Computed values

According to PBE+D4, a two-dimensional (2D) nanosheet of tolbachite (copper(II) chloride) (3 layers) has a valence band maximum below the vacuum level of 6.99 eV.

At the LAK level, the (10-10) facet of wurtzite magnesium telluride (15.8 Å film) shows a valence band maximum below the vacuum level of 6.11 eV.

According to DFT (PBEsol), the (001) surface of cubic CsO4Cl in F-43m (4.0 Å film) has a valence band maximum below the vacuum level of 6.71 eV.

At the hybrid DFT (HSE06) level, the (11-20) facet of trigonal AlGaNP in #156 (8.6 Å film) shows a valence band maximum below the vacuum level of 5.40 eV.

At the DFT (LDA) level, the (11-20) facet of trigonal CdHgSTe in #156 (4.3 Å film) shows a valence band maximum below the vacuum level of 5.72 eV.

At the DFT (LDA) level, a two-dimensional (2D) nanosheet of rhombohedral MgNSe3 in #148 (1 layer) shows a valence band maximum below the vacuum level of 5.71 eV.

According to vdW-DF-cx, the (110) surface of chalcopyrite ZnSnP2 in I-42d (7.9 Å film) has a valence band maximum below the vacuum level of 5.09 eV. Experiment gives ZnSnP2 (I-42d) an ionisation energy of 5.2 eV.

At the hybrid DFT (HSE06) level, the (0 1 0) facet of orthorhombic AsGaIn2Sb2 in #44 (6.7 Å film) shows a valence band maximum below the vacuum level of 4.96 eV.

At the DFT (PBE) level, the (1 1 0) facet of tetragonal BrCaPSr in #123 (9.2 Å film) shows a valence band maximum below the vacuum level of 3.35 eV.

According to HSE06@PBE, the (11-20) surface of Zn4S3Se in P3m1 (5.7 Å film) has a valence band maximum below the vacuum level of 6.83 eV.

At the DFT (PBE) level, the (1 0 0) facet of β-gallium oxide (6.0 Å film) shows a valence band maximum below the vacuum level of 7.02 eV.

At the DFT (LDA) level, the (11-20) facet of rhombohedral AlBi2O6Ti in #148 (11.1 Å film) shows a valence band maximum below the vacuum level of 5.04 eV.

At the DFT (PBEsol) level, the (11-20) facet of trigonal C2GeSi2Sn in #156 (3.5 Å film) shows a valence band maximum below the vacuum level of 5.09 eV.

According to DFT (PBEsol), the (1 0 0) facet of orthorhombic CGeSi2 in #31 (6.7 Å film) has a valence band maximum below the vacuum level of 4.83 eV.

At the DFT (PBE) level, the (0001) surface of ilmenite-type MnNiO3 in R-3 (9.1 Å film) (remark: not the ground state; doubtful) shows a valence band maximum below the vacuum level of 5.06 eV.

At the DFT (PBEsol) level, the (1 0 0) facet of α-cristobalite silica in #92 (5.0 Å film) shows a valence band maximum below the vacuum level of 8.57 eV. In experiments on SiO2 (amorphous), the ionisation energy is 9.4 eV.